Computed values

Formula, Symmetry, System, Theory, Remark, Result, experimental value
BeCdSe2, "Cm, monoclinic", at 0.5 GPa, hybrid DFT (HSE06), -, calculated minimum direct energy gap 2.492 eV, -
IrSbP, "P2_1/c, monoclinic", "biaxial ε_∥ = +3%, (001) plane", DD-RSH-CAM+SOC, -, calculated minimum direct energy gap 0.971 eV, -
NO2, "P-1, triclinic", at 2 GPa, DFT (LDA), -, calculated minimum direct energy gap 1.883 eV, -
Ba2AgP, "R-3m, rhombohedral", -, B1WC, -, calculated minimum direct energy gap 1.480 eV, -
MgLiN, "P4_2/mmc, tetragonal", -, hybrid DFT (HSE06), -, calculated minimum direct energy gap 2.061 eV, "MgLiN (alloy, Fm-3m): band gap 3.2 eV (photoacoustic spectroscopy)"
ZnHgGe2O6, R3, -, hybrid DFT (HSE06), -, calculated minimum direct energy gap 2.458 eV, -
FrKI2, "R-3m, rhombohedral", -, DD-r2SCANH, -, calculated minimum direct energy gap 6.146 eV, -
Ba2SiS4, "P2_1/m, monoclinic", lattice parameters set to Sr2SiS4 values, DSH, -, calculated minimum direct energy gap 4.660 eV, -
In2Al5As7, "R3m, rhombohedral", lattice parameters set to In2Al5P7 values, DFT (r2SCAN), -, calculated minimum direct energy gap 2.097 eV, -
Be3ZnS2Se2, "R3m, rhombohedral", "biaxial ε_∥ = -3%, (0001) plane", hybrid DFT (HSE06), -, calculated minimum direct energy gap 3.393 eV, -
CuScS2, "I-42d, tetragonal", -, DFT (r2SCAN), -, calculated minimum direct energy gap 1.508 eV, CuScS2 (P3m1): smallest direct gap 2.3 eV (optical absorption)
Ge5S3Te2, C2/m, -, hybrid DFT (HSE06), -, calculated minimum direct energy gap 0.630 eV, -
Ag2GeS2Te, "Cmc2_1, orthorhombic", "+1.5% shear, axes [010] and [001]", DFT (r2SCAN), -, calculated minimum direct energy gap 0.806 eV, -
Al3As2Sb, I-4m2, -3% biaxial strain in the (001) plane, hybrid DFT (HSE06), -, calculated minimum direct energy gap 1.928 eV, -
Sr2SnO4, "Cmce, orthorhombic", "biaxial ε_∥ = -2%, (100) plane", DD-RSH-CAM, -, calculated minimum direct energy gap 6.699 eV, "unstrained Sr2SnO4 (Cmce): optical gap 4.6 eV (roughly, at an unstated temperature, by optical absorption)"
2H-WSe2, P63/mmc, "+1% uniaxial strain along [11-20], other dimensions held", GFN1-xTB (tight binding), -, calculated minimum direct energy gap 1.891 eV, "unstrained WSe2 (2H, P63/mmc): smallest direct gap 1.78 eV (single crystal, 117 K, A exciton series limit, n = 2 to 5, thickness above 200 nm, exciton absorption series)"
Sn3ZrSe8, "P-3m1, trigonal", -, hybrid DFT (HSE06), -, calculated minimum direct energy gap 1.568 eV; directionally averaged hole effective mass (harmonic mean) 0.309 m_e, -
PbO2, "Pnnm, orthorhombic", at 3 GPa, HISS, doubtful, calculated minimum direct energy gap 1.735 eV, -
SrLa2SnO6, "R-3, rhombohedral", -, hybrid DFT (HSE06), -, calculated minimum direct energy gap 5.849 eV, -
YSeF, "P6_3/mmc, hexagonal", -, TASK, -, calculated minimum direct energy gap 3.022 eV, -
RbLiHfF6, "P312, trigonal", -, DFT (r2SCAN), -, calculated minimum direct energy gap 8.219 eV, -
zinc-blende BeSe, "F-43m, cubic", -, CAM-B3LYP, -, calculated minimum direct energy gap 8.500 eV, "smallest direct gap 5.5 eV (zincblende, direct gap at zone centre)"
ilmenite-type NaNbO3, -, "biaxial ε_∥ = -2%, (0001) plane", hybrid DFT (HSE06), -, calculated minimum direct energy gap 5.754 eV, "unstrained NaNbO3 (Pbcm): smallest direct gap 4.45 eV (295 K, spectroscopic ellipsometry)"
RbLiZrF6, "P312, trigonal", -, evGW@r2SCAN, -, calculated minimum direct energy gap 12.55 eV, -